HgIn5 in P-6m2, #187 by PET-OMAD-S (machine-learned potential) → cell volume per atom 25.3 Å^3/atom
YbMg2Bi2 in P-3m1, #164, (0001) in-plane biaxial strain of +2.4% by PBE → cell volume per atom 31.1 Å^3/atom [experimental value: unstrained YbMg2Bi2 (P-3m1): volume 29.57 Å³/atom (173 K, diffraction)]
Ni2NCl in P3m1 by PET-OMat-S (machine-learned potential) → cell volume per atom 13.4 Å^3/atom
HfSiO4 in Cmmm, -1.2% biaxial strain in the (001) plane by PET-MAD-S 1.6 (machine-learned potential) → cell volume per atom 9.9 Å^3/atom [experimental value: unstrained HfSiO4 (I41/amd): volume 10.73 Å³/atom (diffraction)]
Co3NiSi8 in Cmmm, -2% uniaxial strain along [010] by r2SCAN → cell volume per atom 12.5 Å^3/atom
Na2ScCoF7 in C2/m, #12 by PBE+U → cell volume per atom 13.9 Å^3/atom
lanthanum monotelluride in Pm-3m, #221 by r2SCAN → cell volume per atom 30.7 Å^3/atom [experimental value: LaTe (Fm-3m): volume 33.11 Å³/atom (diffraction)]
TiTaRu2 in P4/mmm, #123, under 4 GPa pressure by PBEsol → cell volume per atom 14.5 Å^3/atom
PdNiSi4 in R-3m by PBE → cell volume per atom 15.0 Å^3/atom
α-PbO2 in Pbcn by PBEsol → cell volume per atom 13.7 Å^3/atom [experimental value: volume 13.49 Å³/atom (diffraction)]
NaCl-type barium sulfide by PBE → cell volume per atom 33.4 Å^3/atom [experimental value: volume 32.58 Å³/atom (diffraction)]
SnWO5 in Pm, #6 by WC → cell volume per atom 13.5 Å^3/atom